Simulation summary

niobium tungsten zirconium selenide NbWZr2Se8 in P3m1, #156, P = 6 GPa
functional: DFT (r2SCAN)
calculated electronic band gap: 0.0 eV

GaAl2P2As in P3m1, #156
functional: DFT (PBEsol)
formation energy per atom: -0.5 eV per atom

low cristobalite (silicon dioxide)
functional: DFT (PBE)
cell volume per atom: 15 Å3/atom
measured: volume 14.35 Å³/atom (diffraction)

L12 Pt3Al
functional: DFT (PBE)
density of states within about 0.2 eV of the Fermi energy: 0.713 states/eV per atom
mean Fermi speed: 3.752 10⁵ m/s